Calculated properties

* orthorhombic intermetallic MgZnCu (Imma), uniaxial [100] strain of +1.2%: SevenNet-l3i5 (machine-learned potential) V/N 15.5 Å^3/atom
* tetragonal Ga5P2As3 (I-4m2), uniaxial [100] strain of -1%: PET-OMAD-S+D3(BJ) (machine-learned potential) total energy per atom referenced to zero strain 0.677 meV/atom, stress along the uniaxial loading direction (positive for tension) -1.071 GPa
* Ruddlesden-Popper TiSr2O4 (I4/mmm), uniaxial strain ∥ [100]: +2%, transverse dimensions constant: LDA theoretical energy band gap 1.98 eV; vs lab value: TiSr2O4 (I4/mmm): optical gap = 3.46 eV (from a Tauc plot for an indirect gap, at an unstated temperature, by diffuse reflectance, on a powder)
* alpha-quartz GeO2 (P3221), ε_biax = +1.5% in the (11-20) plane: CHGNet 0.3.0 (machine-learned potential) total energy per atom referenced to zero strain 1.350 meV/atom, mean in-plane stress σ∥ (positive = tensile) 1.030 GPa